First-principles data

Task: estimate the DFT-PBEsol result for a neutral vacant Ga site (site 5 of 6) in ordered GaP₀.₅Sb₀.₅ (P1, triclinic) (24-atom cell, from the pure elements) (remark: doubtful).
Answer: formation energy E_f 2.33 eV

Task: estimate the DFT-r2SCAN result for P at the N position (site 2 of 2) in GaCaLiN₂ (P2₁/c, monoclinic) (1 in 16).
Answer: substitutional energy 1.48 eV

Q: What does DFT-HSE06 give for the (110) surface plane of cadmium germanium nitride (I4̄2d, tetragonal) (5.2 Å film)?
A: The E_surf is 1.58 J/m^2.

Q: What does DFT-r2SCAN give for In at the Zn position in ordered Cd₀.₅Zn₀.₅S (I4̄m2, tetragonal) (1 in 8)?
A: The lattice parameter a is 8.038 Å, the lattice constant c is 11.38 Å, the average distance from the dopant site to its 4 nearest neighbors is 2.618 Å and the per-atom volume change ΔV/V_0 is 2.580 %.

Measurements on CdSe0.25S0.75 (alloy, P63mc) find a refractive index of 2.32 (film, transmission).
Q: What does DFT-PBEsol give for ordered CdSe₀.₂₅S₀.₇₅ (P4̄3m, cubic) (remark: doubtful)?
A: The direction-averaged optical dielectric constant is 7.072 and the long-wavelength index of refraction (isotropic average) is 2.659.

Task: estimate the DFT-HSE06 result for GaZn₂Rh₄Hf (P4/mmm, tetragonal).
Answer: density of states N(E) averaged over approximately E_F ± 0.4 eV 0.182 states/eV per atom

Task: estimate the DFT-PBEsol result for a neutral vacant Ti site in WTiB₂ (Amm2, orthorhombic) (28-atom cell, from the pure elements).
Answer: formation energy E_f 5.38 eV

Q: What does DFT-HSE06 give for a neutral Zn vacancy in Zn2SnSe4 (P-42m) (28-atom cell, from the pure elements) (remark: doubtful: it includes the strain energy of another functional's geometry)?
A: The formation energy E_f is 3.34 eV.

Task: estimate the DFT-PBEsol result for ordered Sn₂.₅Si₀.₅N₄ (Pm, monoclinic).
Answer: mixing energy relative to Si₃N₄ and Sn₃N₄ in the P63/m structure 67.40 meV/atom

Task: estimate the SCAN result for AlGa₂In₃N₃As₃ (Cm, monoclinic) (remark: doubtful: it includes the strain energy of another functional's geometry).
Answer: mixing energy relative to Ga₅AlN₃As₃ and In₅AlN₃As₃ in the P31m structure -89.94 meV/atom

Task: estimate the DFT-HSE06 result for the (100) surface of MgCdS2 (Pna21) (7.1 Å film).
Answer: calculated VBM–CBM gap 3.45 eV

Q: What does DFT-PBEsol give for a thin film exposing the (110) face of HgPt (about 8 Å thick, with Cd for the outermost Hg)?
A: The calculated VBM–CBM gap is 0.00 eV.